Calculated properties

Rh₂FeS₄ (P-1), +2% uniaxial strain along [001], other dimensions held | DFT (r2SCAN) | total magnetic moment per atom 0.00 μB per atom
IrMn₃ (P6₃/mmc) | DFT (PBEsol) | DOS within ~0.2 eV of E_F 1.070 states/eV per atom
ordered Al₀.₁₂₅Sc₀.₇₅In₀.₁₂₅N (C2/m) | DFT (r2SCAN) | formation energy per atom -1.77 eV/atom
Bi₂NiRuHf₂ (I-42d) | mBJ | harmonic mean of the directional hole effective masses 0.335 m₀
ordered PbZnS₀.₅Te₁.₅ (R3m) | B1WC | calculated E_gap 1.22 eV
Al₄In₂N₅P (P3m1) | DFT (PBEsol) | volume 13.4 Å³ per atom
Ni₂Mg₂Si₃ (C2/m) | DFT (r2SCAN) | volume 13.9 Å³ per atom
CrVO4-type PVO4 (Cmcm), spins parallel | optPBE-vdW (remark: doubtful: the cell isn't fully relaxed) | DOS within ~0.4 eV of E_F 0.366 states/eV per atom | spin polarisation in the vicinity of the Fermi level 99.99 % | max. atomic spin moment m_s 1.875 Bohr magnetons; vs experimental value: PVO4 (Cmcm): ordered moment = 0.8 μB (for V, 2 K, neutron powder diffraction)
Ni₂W (I4/mmm) | DFT (r2SCAN) | formation energy per atom 0.03 eV/atom
SnHfS₄ (C2/m), -1.5% biaxial strain in the (100) plane | HSE06+D3 | calculated minimum direct band gap 1.916 eV | E_strain 5.490 meV per atom | mean in-plane stress σ_∥ (positive = tensile) -2.471 GPa
PbTl₂HgBr₄ (C2/m), -1.5% biaxial strain in the (100) plane | DD-PBE0 | calculated E_gap 2.60 eV
Cu₂AgPSe₄ (I-42m) | PET-MAD-S 1.6+D3(BJ) (machine-learned potential) (remark: without LO-TO splitting) | highest-frequency Γ mode without LO–TO splitting 364 cm^-1
WCaO₄ (P2/c) | DFT (LDA) | calculated E_gap 3.44 eV
ZrMo2O8 (P-3m1), at 6 GPa | DFT (LDA) (remark: doubtful) | harmonic mean of the directional hole effective masses 3.289 m₀
CdAl₅ (Pmma) | PET-OMat-S (machine-learned potential) | formation energy per atom 0.12 eV/atom
InHgBa (C2/m) | DFT (PBEsol) | DOS within ~0.2 eV of E_F 0.633 states/eV per atom
SmNiRuGe2 (I-4m2) | optB88-vdW+U+SOC | DOS within ~0.2 eV of E_F 0.557 states/eV per atom | max. atomic spin moment m_s 5.619 Bohr magnetons | maximum magnitude of the site-projected orbital moment 0.777 Bohr magnetons
phi-AgIn2 (I4/mcm) | r2SCAN+SOC | volume 22.4 Å³ per atom; vs experimental value: volume = 22.17 Å³/atom (diffraction)
Cs2Te5 (C2/m), on the lattice of Rb2Te5 | HSE12s | calculated E_gap 1.04 eV
CoC₄N₂H₄F₂ (Cmmm) | SOGGA11 (remark: not the ground state) | total magnetic moment per atom 0.23 μB per atom
Pt₈CoFe₂ (C2/m) | EAM (force field) | volume 13.8 Å³ per atom
CuMn₄Hf₅ (P4/mmm), -1.2% uniaxial strain along [110] | SOGGA | DOS within ~0.2 eV of E_F 1.064 states/eV per atom | spin polarisation in the vicinity of the Fermi level -37.58 % | max. atomic spin moment m_s 0.914 Bohr magnetons
Zn₂HgPbTe₄ (P3m1) | r2SCAN+D3(BJ) (remark: doubtful: it includes the strain energy of another functional's geometry) | formation energy per atom -0.33 eV/atom
In₆AuCuPd₈ (I4/mmm) | SOGGA | calculated E_gap 0.00 eV
Ba2NiN2 (I4/mmm) | optB88-vdW | max. atomic spin moment m_s 0.919 Bohr magnetons
AuRuTi₄ (P4/mmm), +2.4% uniaxial strain along [001] | DFT (PBEsol) | volume 15.8 Å³ per atom
ordered Sr₀.₅Ca₀.₅LaAgS₃ (Pm) | hybrid DFT (HSE06) | density ρ 4.603 g/cm^3 | average nearest-neighbor distance 2.705 Å | a-axis length 8.413 Å | b-axis lattice constant 4.012 Å | lattice parameter c 8.879 Å | conventional unit cell angle β 101.7 deg
Pt₂CoW₂Si₄ (P3m1) | SevenNet-l3i5 (machine-learned potential) | elastic stiffness constant C44 47.39 GPa | Poisson's ratio (Voigt–Reuss–Hill average) 0.434 | longitudinal sound velocity v_l (polycrystalline) 4.418 km/s | S-wave velocity of the polycrystalline material 1.508 km/s | Debye temperature from elastic constants 203.1 K
PbIr (Cmcm) | DFT (r2SCAN) | DOS within ~0.4 eV of E_F 0.533 states/eV per atom | shear modulus (VRH average) 51.93 GPa | E_VRH 139.0 GPa | Poisson's ratio (Voigt–Reuss–Hill average) 0.339 | longitudinal sound velocity v_l (polycrystalline) 3.673 km/s | S-wave velocity of the polycrystalline material 1.814 km/s
RhSrO₆Br (P312) | hybrid DFT (HSE06) (remark: doubtful: two programs disagree under PBEsol) | calculated minimum direct band gap 2.915 eV
Pt₅GeP (P4/mmm), on the lattice of Pt5SnP | HISS | DOS within ~0.2 eV of E_F 0.302 states/eV per atom
Xe (P63/mmc), -1.2% biaxial strain in the (0001) plane | HSE06+D3 | calculated minimum direct band gap 7.372 eV | E_strain 0.332 meV per atom | mean in-plane stress σ_∥ (positive = tensile) -0.049 GPa; vs experimental value: unstrained Xe (fcc, Fm-3m): band gap = 9.3 eV